Calculated properties

RbH<sub>2</sub>OF (Pnma), (010) surface plane, 8.3-Å-thick slab
functional: HISS
computed band gap: 7.9 eV

Zn<sub>2</sub>In<sub>3</sub>, thin film exposing the (100) face, ≈11-Å-thick layer
functional: optB86b-vdW
computed band gap: 0.0 eV

SrPdO<sub>3</sub> (Cmcm)
functional: HSE06
computed band gap: 2.1 eV

ordered Cs<sub>0.6</sub>Rb<sub>0.4</sub>I (C2/m)
functional: GW (G₀W₀@r2SCAN)
computed band gap: 6.1 eV

ordered Hf<sub>0.5</sub>Zr<sub>2.5</sub>Ru<sub>2</sub> (P4/mmm), (110) surface plane, 6.9-Å-thick slab
functional: TASK
computed band gap: 0.0 eV

MgAg2SiSSe3 (Cm), (010) surface, 16.2 Å film
functional: SCAN+rVV10
computed band gap: 1.6 eV

TaRu<sub>3</sub> (P6<sub>3</sub>/mmc)
functional: r2SCAN+SOC
computed band gap: 0.0 eV

Be2Re, (10-10) film, about 11 Å thick, with Zn for the outermost Be
functional: MS-PBEl
computed band gap: 0.0 eV

Si<sub>4</sub>CGe<sub>3</sub> (Cm)
functional: LDA
computed band gap: 0.0 eV

BaCa<sub>2</sub>P<sub>2</sub> (P-3m1), (10-11) surface plane, 14.5-Å-thick slab
functional: r2SCAN+D3(BJ)-ATM+SOC
computed band gap: 1.8 eV

half-Heusler CaAuBi, (110) surface plane, 4.8-Å-thick slab
functional: HSE06
computed band gap: 0.3 eV

Sc<sub>3</sub>HfN<sub>4</sub> (Cmmm)
functional: r2SCAN
computed band gap: 0.0 eV

λ-MnO<sub>2</sub>, (001) surface plane, 8.0-Å-thick slab
functional: N12-SX
remark: not the ground state
computed band gap: 2.1 eV
expt.: bulk MnO2 (P42/mnm): band gap = 0.26 eV (powder)

Ca<sub>3</sub>Zn<sub>2</sub>Cd<sub>2</sub> (Immm)
functional: HSE06
computed band gap: 0.0 eV

NaAuC<sub>2</sub> (P4/mmm), (110) surface plane, 10.5-Å-thick slab
functional: PBEsol
computed band gap: 1.4 eV

HfCoSi (Pnma), (010) surface, 5.7 Å film
functional: HSE06
computed band gap: 0.0 eV

CsNaPtAs2 (Cmcm), (100) surface, 10.2 Å film
functional: HISS
computed band gap: 1.1 eV

Ti<sub>2</sub>Co<sub>3</sub>Ge (P6<sub>3</sub>/mmc), (10-10) surface plane, 8.3-Å-thick slab
functional: PBEsol
computed band gap: 0.0 eV

Rh<sub>2</sub>In<sub>3</sub> (P-3m1)
functional: HSE06
computed band gap: 0.0 eV

MgHf<sub>4</sub>In<sub>5</sub> (P4/mmm), (101) surface plane, 12.2-Å-thick slab
functional: HSE06
computed band gap: 0.0 eV

NbCuTe<sub>2</sub> (P2<sub>1</sub>/m), (001) surface plane, 6.9-Å-thick slab
functional: HSE06
computed band gap: 0.0 eV

YbGa (Pm-3m), (110) surface plane, 12.4-Å-thick slab
functional: PBEsol
remark: 4f levels left out
computed band gap: 0.0 eV

TiF (R-3m), two-dimensional crystal, 1L
functional: r2SCAN+D3(BJ)
computed band gap: 0.0 eV

TiMo<sub>4</sub> (R-3m), (0001) surface plane, 18.1-Å-thick slab
functional: PBEsol
computed band gap: 0.0 eV

BaSrSi (Pnma), (100) surface plane, 16.8-Å-thick slab
functional: HSE06
computed band gap: 0.5 eV

NbNi<sub>2</sub>Zn<sub>3</sub> (P4/mmm), (101) surface plane, 10.9-Å-thick slab
functional: HSE06
computed band gap: 0.0 eV

YCuS<sub>2</sub> (P3m1), (11-20) surface plane, 3.9-Å-thick slab
functional: PBEsol
computed band gap: 1.9 eV

SrLa<sub>4</sub>Ag<sub>5</sub> (P4/mmm), (110) surface plane, 5.3-Å-thick slab
functional: HISS
computed band gap: 0.0 eV

TiPt<sub>3</sub>S<sub>3</sub>Te<sub>5</sub> (Cm)
functional: EV93
computed band gap: 0.0 eV

ZrPbO<sub>4</sub> (I4<sub>1</sub>/a)
functional: HSE06
computed band gap: 3.2 eV

CdSiO<sub>3</sub> (R-3)
functional: DD-r2SCANH
computed band gap: 5.2 eV
expt.: CdSiO3 (P21/c): band gap = 5.1 eV (powder, 10 K, synchrotron UV-VUV luminescence excitation edge)

RhPdO<sub>2</sub> (R-3m)
functional: r2SCAN
computed band gap: 0.0 eV
expt.: band gap = 0 eV (metallic, no gap)